Calculations on Ir [I4/mmm] with HSE06 yield a mean atomic volume of 14.5 A^3/atom. When Ir (Fm-3m) is measured, the volume is 14.15 Å³/atom (diffraction).
With TPSS, we obtain for NbCoCuAl [F-43m] a mean atomic volume of 13.3 A^3/atom.
Calculations on F [No. 69] (under 3 GPa pressure) with PBEsol+D3 yield a mean atomic volume of 11.8 A^3/atom.
With SevenNet-l3i5 (machine-learned potential), we obtain for PdNiIn intermetallic [No. 129] a mean atomic volume of 16.4 A^3/atom.
With MACE-MPA-0 (machine-learned potential), we obtain for GaGeBi [No. 166] a formation energy of 0.10 eV/atom.
Calculations on Al$_{5}$AsSb$_{4}$ [No. 160] with HSE06 (remark: without LO-TO splitting) yield a highest optical phonon frequency at Γ of 363 cm^-1.
With PBEsol, we obtain for the chromium germanide Cr$_{3}$Ge [No. 223] (-4.5% biaxial strain parallel to (111)) a mean atomic volume of 11.0 A^3/atom.
Calculations on the platinum boride Pt$_{2}$B [No. 194] (+0.75% biaxial strain parallel to (0001)) with HISS+SOC yield a density of states within about 0.2 eV of the Fermi energy of 0.471 states/eV per atom, an energy difference ΔE with respect to the unstrained lattice of 1.750 meV atom⁻¹ and an average of the two in-plane principal stresses (tension taken as positive) of 2.723 GPa.
With r2SCAN, we obtain for Ga$_{5}$AlN$_{2}$P$_{4}$ [No. 156] (+1.6% biaxial strain parallel to (11$\bar{2}$0)) a mean atomic volume of 17.6 A^3/atom.
With PBEsol, we obtain for InNbO4 [Pnc2] (+2.4% biaxial strain in the (001) plane) a minimum optical phonon frequency ω$_{min}$ at the Γ point (imaginary modes negative) of 117.7 cm^-1, a mean high-frequency relative permittivity of 5.481 and a n$_{avg}$ (long-wavelength limit, mean over directions) of 2.341.
Calculations on Ge$_{4}$SeTe$_{3}$ [No. 123] with rSCAN yield a mean atomic volume of 25.8 A^3/atom.
With HSE06, we obtain for Ir$_{2}$Ag$_{3}$ intermetallic [No. 166] a minimum optical phonon frequency ω$_{min}$ at the Γ point (imaginary modes negative) of 35.51 cm^-1.
With HSEsol, we obtain for the rubidium potassium hydride Rb$_{3}$KH$_{4}$ [No. 65] a theoretical energy band gap of 3.70 eV.
Calculations on the gallium nitride GaN [No. 136] with r2SCAN yield a mean atomic volume of 11.9 A^3/atom. In experiments on GaN (P63mc), the volume is 11.52 Å³/atom (diffraction).
With BLYP, we obtain for RbNaAg$_{4}$Au$_{2}$S$_{4}$ [No. 12] a mean atomic volume of 29.5 A^3/atom.
Calculations on MgCdZnTe$_{2}$Se [No. 5] with r2SCAN+rVV10 yield a theoretical energy band gap of 1.69 eV.